Simulation summary

[r2SCAN] silver copper fluoride AgCuF6 (P312, #149) (remark: doubtful): cell length c = 4.693 Å
[HSE06] TiInTlKCl6 (R3, #146), (11-20) in-plane biaxial strain of +2%: cell length c = 17.83 Å, crystal density = 3.253 g/cc, ⟨d_NN⟩ = 2.653 Å, distance from potassium to the closest atom in its first coordination shell = 3.186 Å, largest K–ligand distance in the first coordination shell = 3.330 Å, lattice strain Δd/d_0 of the (11-20) planes = -1.979 %
[r2SCAN] Cu3Al (P63/mmc), -0.75% biaxial strain in the (10-10) plane: cell length c = 4.156 Å, crystal density = 7.538 g/cc, ⟨d_NN⟩ = 2.550 Å, distance from copper to the closest atom in its first coordination shell = 2.544 Å, largest Cu–ligand distance in the first coordination shell = 2.609 Å, lattice strain Δd/d_0 of the (10-10) planes = 0.840 %
[HSE06] RuIn3 intermetallic (P42/mnm, #136), uniaxial strain ε = -0.8% along [100]: cell length c = 7.294 Å, crystal density = 8.318 g/cc, ⟨d_NN⟩ = 2.658 Å, distance from indium to the closest atom in its first coordination shell = 2.635 Å, largest In–ligand distance in the first coordination shell = 2.784 Å, mean transverse normal strain = 0.259 % [experiment: unstrained RuIn3 (P42/mnm): a = 7.003, c = 7.247 Å (diffraction)]
[HSE06] Cs2TeO2F4 (I4/mmm, #139), under 1 GPa: cell length c = 9.926 Å, crystal density = 4.369 g/cc
[r2SCAN] ZrVCu2Ga4 intermetallic (P4mm, #99), uniaxial strain ε = +3% along [100]: cell length c = 8.335 Å, crystal density = 7.416 g/cc, ⟨d_NN⟩ = 2.599 Å, distance from vanadium to the closest atom in its first coordination shell = 2.608 Å, largest V–ligand distance in the first coordination shell = 2.825 Å, mean transverse normal strain = -0.885 %
[HSE06] tin mercury selenide SnHg3Se4 (I-42m, #121), uniaxial strain ε = +1% along [100]: cell length c = 12.57 Å, crystal density = 6.792 g/cc, ⟨d_NN⟩ = 2.715 Å, distance from tin to the closest atom in its first coordination shell = 2.881 Å, largest Sn–ligand distance in the first coordination shell = 2.881 Å, mean transverse normal strain = -0.438 %
[HSE06] lead cadmium selenide Pb3Cd2Se5 (R-3m, #166), uniaxial strain ε = +2% along [11-20]: cell length c = 51.46 Å, crystal density = 7.689 g/cc, ⟨d_NN⟩ = 2.945 Å, distance from selenium to the closest atom in its first coordination shell = 2.841 Å, largest Se–ligand distance in the first coordination shell = 3.069 Å, mean transverse normal strain = -0.634 %